1. ordered MoS0.5Se1.5 (P3m1): PBE+D3(BJ) cell volume per atom 19 Å³/atom
2. In2O (Pn-3m): PET-OMAD-S (machine-learned potential) cell volume per atom 21 Å³/atom
3. AlMn2Sb (P2_1), -1% axial strain in the [001] direction: MACE-MPA-0 (machine-learned potential) cell volume per atom 15 Å³/atom
4. TiWCo4 (F-43m): PET-OMat-S (machine-learned potential) cell volume per atom 12 Å³/atom
5. cubic KO3Ta: PET-MAD-S 1.6+D3(BJ) (machine-learned potential) cell volume per atom 13 Å³/atom; vs experiment: volume = 12.69 Å³/atom (298 K, diffraction)
6. Hg6S2Se3Te (P3m1), +1% isotropic strain within the (0001) plane: DFT (r2SCAN) cell volume per atom 30 Å³/atom
7. beta-quartz O2Si, +1.5% axial strain in the [1-100] direction: PET-OMat-S (machine-learned potential) cell volume per atom 14 Å³/atom; vs experiment: unstrained O2Si (P6222): volume = 13.23 Å³/atom (diffraction)
8. 2H-CuO2Sc: PET-OMat-S (machine-learned potential) cell volume per atom 13 Å³/atom; vs experiment: volume = 12.78 Å³/atom (11 K, diffraction)
9. Ti (Im-3m): DFT (r2SCAN) cell volume per atom 18 Å³/atom; vs experiment: volume = 17.68 Å³/atom (298 K, diffraction)
10. Ag6GaSb (Pmm2): SevenNet-l3i5 (machine-learned potential) cell volume per atom 19 Å³/atom
11. antifluorite Li2Te (Fm-3m): PBE+D3 cell volume per atom 22 Å³/atom; vs experiment: volume = 22.93 Å³/atom (diffraction)
12. Ni3Cu3Sn2 (Pm), -1.5% biaxial strain in the (001) plane: DFT (LDA) cell volume per atom 13 Å³/atom
13. sinoite (N2OSi2), -1% axial strain in the [001] direction: PET-OMat-S (machine-learned potential) cell volume per atom 12 Å³/atom; vs experiment: unstrained N2OSi2 (Cmc21): volume = 11.82 Å³/atom (diffraction)
14. ordered In0.2Ga0.4Al0.4Sb (R3m): DFT (PBEsol) cell volume per atom 30 Å³/atom
15. GaHgSe2 (I-42m): DFT (PBE) cell volume per atom 26 Å³/atom
16. Au5Sn (R32), -1.5% biaxial strain in the (0001) plane: DFT (PBE) cell volume per atom 19 Å³/atom; vs experiment: unstrained Au5Sn (R32): volume = 17.88 Å³/atom (diffraction)
17. ordered Hg0.5Cd0.5Se0.25S0.25Te0.5 (Pmm2): DFT (LDA) cell volume per atom 30 Å³/atom
18. cubic O2Zr (Fm-3m), external pressure of 2.5 GPa: rigid-ion Morse (force field) cell volume per atom 11 Å³/atom; vs experiment: O2Zr (Fm-3m) at ambient pressure: volume = 10.99 Å³/atom (diffraction)
19. CdB2ZrO6 (R-3): DFT (PBEsol) cell volume per atom 11 Å³/atom
20. Pb3Si2Sn3 (Pmm2), external pressure of 1 GPa: PET-OMat-S (machine-learned potential) cell volume per atom 34 Å³/atom
21. ordered Cd0.5Zn0.5S (P3m1), P3m1 configuration, 25% heteroatomic pairs: PET-MAD-S 1.6 (machine-learned potential) cell volume per atom 22 Å³/atom
22. BrPTi (P3m1), -1% isotropic strain within the (0001) plane: PBE+D3(BJ) cell volume per atom 20 Å³/atom
23. ordered Sn0.25Ge0.75 (P6_3mc): PET-OMat-S (machine-learned potential) cell volume per atom 27 Å³/atom
24. Si2SnSr (P4/mmm), external pressure of 0.5 GPa: DFT (PBE) cell volume per atom 23 Å³/atom
25. BrK2Na2P (P4mm): PET-MAD-S 1.6 (machine-learned potential) cell volume per atom 31 Å³/atom
26. ordered YSc2.5Ga0.5N4 (P4/mmm): DFT (PBEsol) cell volume per atom 12 Å³/atom
27. FeNaO2 (C2/m), +2.4% isotropic strain within the (100) plane: SevenNet-l3i5 (machine-learned potential) cell volume per atom 11 Å³/atom; vs experiment: unstrained FeNaO2 (Pna21): volume = 13.60 Å³/atom (diffraction)
28. beta-Si3N4 (P63/m): PBE+D3 cell volume per atom 11 Å³/atom; vs experiment: volume = 10.39 Å³/atom (150 K, diffraction)
29. Au2NiSn (Fm-3m): MACE-MPA-0 (machine-learned potential) cell volume per atom 17 Å³/atom
30. CaSrTi2O6 (P4mm): DFT (PBE) cell volume per atom 12 Å³/atom
31. ordered Ga0.5Al0.5As (P3m1), -2% isotropic strain within the (0001) plane: SevenNet-0+D3(BJ) (machine-learned potential) cell volume per atom 22 Å³/atom
32. FeSi-type RhSn, -0.5% axial strain in the [110] direction: DFT (r2SCAN) cell volume per atom 17 Å³/atom; vs experiment: unstrained RhSn (P213): volume = 16.90 Å³/atom (diffraction)